First-principles data

L12 GaPt3 [Pm-3m] by GGA-PBEsol => volume per atom 14.7 Å³/atom; vs lab value: GaPt3 (P4/mbm): volume = 14.76 Å³/atom (diffraction)
HfRhGa [P-62m] by AM05 (remark: doubtful) => DOS within ~0.2 eV of EF 0.601 states/eV per atom
Pd4Ti3Si4 [Immm] by GGA-PBEsol => volume per atom 14.7 Å³/atom
Ga2HgZnBa [Imm2] by PET-OMAD-S (machine-learned potential) (remark: without LO-TO splitting) => maximum zone-center phonon frequency (no LO-TO splitting) 174 1/cm
SnCuAgTe3 [P21/m], uniaxial [100] strain of +1.6% by SevenNet-l3i5 (machine-learned potential) => elastic strain energy 0.815 meV per atom, applied uniaxial stress (σ > 0 for tension) 0.609 GPa
TiPt [C2/m] by GGA-PBEsol => min. NN distance for Pt 2.619 Å
Mg5CaSe6 [C2/m], biaxially strained by +1.6% in the (100) plane, cell otherwise fixed by HSE => calculated bandgap energy 2.89 eV
CoNbHfSi2 [C2/m], (010) in-plane biaxial strain of +3% by optB86b-vdW => DOS within ~0.2 eV of EF 0.616 states/eV per atom
Sr3Bi2Se6 [R-3m], +2.4% uniaxial strain along [1-100], other dimensions held by HSE06+D3(BJ) => calculated minimum direct band gap 1.238 eV
YNi4SnAl2 [R-3m], on the lattice of YNi4GaAl2 by MACE-MPA-0 (machine-learned potential) => elastic constant C44 44.68 GPa, νH 0.359, isotropic aggregate VP 5.222 km s⁻¹, vt (polycrystal) 2.451 km s⁻¹, Debye characteristic temperature from elastic data 335.3 K
Ga2Zn2S2Se3 [P-3m1] by SCAN+rVV10 => CBM effective mass 0.14 m_e
Ba3Ge2Si2 [Immm], P = 6 GPa by GGA-PBEsol => DOS within ~0.2 eV of EF 0.538 states/eV per atom
La3Cu [P4/mmm] by PET-OMat-S (machine-learned potential) => Debye characteristic temperature from elastic data 172.3 K
C8H12N4 [P-1] by rVV10 => volume per atom 9.2 Å³/atom; vs lab value: volume = 9.86 Å³/atom (183 K, diffraction)
MgTiRh4Zn2 [I-4m2] by WC => DOS within ~0.4 eV of EF 0.417 states/eV per atom
Mo2TiS8 [P-3m1], P = 1 GPa by rev-vdW-DF2 (remark: doubtful: the gap is so narrow that the bands may be crossed or inverted) => calculated bandgap energy 0.13 eV